Formula & Space group & Case & Method & Remark & Result & observed \\
\hline
Nb₄Ge₃Sn & Pm & - & DFT-HSE06 & - & N(E) within ~0.2 eV of EF 0.452 states/eV per atom & - \\
C54 TiGe2 & Fddd & - & DFT-r2SCAN & - & N(E) within ~0.2 eV of EF 0.331 states/eV per atom; direction-averaged ωp 5.004 eV; (ρλ)_avg over directions 14.46 10⁻¹⁶ Ω m² & - \\
TiTaWRh & F-43m & - & rSCAN & doubtful & N(E) within ~0.2 eV of EF 0.310 states/eV per atom & - \\
AgAuIn₂ & Amm2 & at the lattice parameters of AgZnIn₂ & HSEsol & doubtful: the k-mesh, or the interpolation on it, may be too coarse & N(E) within ~0.2 eV of EF 0.282 states/eV per atom; mean magnitude of the group velocity on the Fermi surface 12.21 10⁵ m/s & - \\
TaRuIrRh & Pmmm & on the lattice of TaRuIrCo & HISS+SOC & - & N(E) within ~0.2 eV of EF 0.368 states/eV per atom; mean magnitude of the group velocity on the Fermi surface 7.279 10⁵ m/s & - \\
HfCr2N & P4/nmm & - & OFR2 & - & N(E) within ~0.2 eV of EF 0.516 states/eV per atom & - \\
Rh₂CuPb & Fm3̄m & - & DFT-r2SCAN & - & N(E) within ~0.2 eV of EF 0.387 states/eV per atom; mean magnitude of the group velocity on the Fermi surface 5.292 10⁵ m/s & - \\
YTi2N3 & P-3m1 & on the lattice of YZr2N3 & DFT-PBEsol & - & N(E) within ~0.2 eV of EF 0.409 states/eV per atom; direction-averaged ωp 4.250 eV; intraband plasma energy for polarisation parallel to the basal plane 4.606 eV; ħω_p,c 3.428 eV; (ρλ)_avg over directions 13.81 10⁻¹⁶ Ω m²; basal-plane resistivity scaling figure of merit (ρ0λ) 11.57 10⁻¹⁶ Ω m² & - \\
CaScSe2 & P4/mmm & on the lattice of CaYSe2 & SCAN+rVV10 & - & N(E) within ~0.2 eV of EF 0.474 states/eV per atom; mean magnitude of the group velocity on the Fermi surface 5.036 10⁵ m/s & - \\
NbN & Cm & - & DFT-PBEsol & - & N(E) within ~0.2 eV of EF 0.393 states/eV per atom; mean magnitude of the group velocity on the Fermi surface 2.577 10⁵ m/s; direction-averaged ωp 2.668 eV; (ρλ)_avg over directions 22.39 10⁻¹⁶ Ω m² & NbN (Fm-3m): plasma energy 9.15 eV (film, Drude-Lorentz fit to a published dielectric function) \\
Sc3ZrN4 & Cmmm & - & WC & - & N(E) within ~0.2 eV of EF 0.150 states/eV per atom & - \\
TiMo2B4 & Immm & - & rMS-RPBEl & - & N(E) within ~0.2 eV of EF 0.356 states/eV per atom & - \\
La₂AuAl₇ & P4̄m2 & at the lattice parameters of Sr₂AuAl₇ & OFR2 & doubtful & N(E) within ~0.2 eV of EF 0.314 states/eV per atom & - \\
Ti5Rh3 & Im-3m & - & r²SCAN+rVV10 & - & N(E) within ~0.2 eV of EF 1.130 states/eV per atom & - \\
HfNbW2N4 & P3m1 & - & DFT-HSE06 & - & N(E) within ~0.2 eV of EF 0.378 states/eV per atom & - \\
B19 TiPt & - & +2% isotropic strain within the (001) plane & DFT-PBEsol & - & N(E) within ~0.2 eV of EF 1.063 states/eV per atom; mean magnitude of the group velocity on the Fermi surface 3.237 10⁵ m/s; strain-induced change in total energy 14.64 meV atom⁻¹; average of the two in-plane principal stresses (tension taken as positive) 7.236 GPa & - \\